First-principles data

Task: estimate the PBE result for paraelectric LiNbO3 ((0001)-plane biaxial strain: -0.5%).
Answer: theoretical Eg^dir 2.639 eV
Measurements on unstrained LiNbO3 (R3c) find a smallest direct gap of 4.3 eV (single crystal, 298 K, direct transition).

Q: What does HSE06@PBE give for orthorhombic ordered YTa0.5Nb0.5O4 (space group Immm) (under an applied pressure of 5 GPa)?
A: The theoretical Eg^dir is 4.464 eV.

Task: estimate the r2SCAN+rVV10 result for MoO3-II (space group P21/m) (under uniaxial strain of +1.6% in the [010] direction, other dimensions fixed).
Answer: theoretical Eg^dir 3.143 eV
In the lab, MoO3 (orthorhombic alpha-MoO3, Pnma) shows a smallest direct gap of 3.2 eV (nanostructure, diffuse reflectance spectroscopy).

Q: What does HSE06 give for rhombohedral AlIn2O6Sc (space group R3)?
A: The theoretical Eg^dir is 4.671 eV.

Q: What does HSE06 give for hexagonal ordered Si0.5Ge0.5 (space group P-6m2) (under uniaxial strain of +2% in the [11-20] direction, other dimensions fixed) (remark: doubtful: the step to a band edge, which was taken from another method's bands, may not hold here)?
A: The theoretical Eg^dir is 0.877 eV.

Q: What does HSE06@PBE give for tetragonal Br2Pb (space group P42/mnm) ((001)-plane biaxial strain: -0.5%)?
A: The theoretical Eg^dir is 3.324 eV.
In the lab, unstrained Br2Pb (Pnma) shows an optical gap of 3.97 eV (8 K, polarized reflectance).

Task: estimate the HSE06@PBE result for an ultrathin sheet of PbSe.
Answer: theoretical Eg^dir 1.717 eV

Q: What does GW (G0W0 from PBE) give for monoclinic ordered Sn0.25Ge0.75S0.25Se0.75 (space group Pm) (+1.2% [010] uniaxial strain)?
A: The theoretical Eg^dir is 1.175 eV.

Task: estimate the HSE06 result for CdI2-type I2Mg.
Answer: theoretical Eg^dir 4.776 eV

Q: What does HSE06@PBE give for trigonal ordered KTa0.5Nb0.5O3 (space group P-31c)?
A: The theoretical Eg^dir is 5.819 eV.

Task: estimate the rev-vdW-DF2 result for tetragonal ordered Hf0.5Ti0.5O2 (space group P-421m).
Answer: theoretical Eg^dir 2.342 eV

Task: estimate the HSE06 result for Na2YAuCl6 (space group Fm-3m) (at 2 GPa).
Answer: theoretical Eg^dir 3.674 eV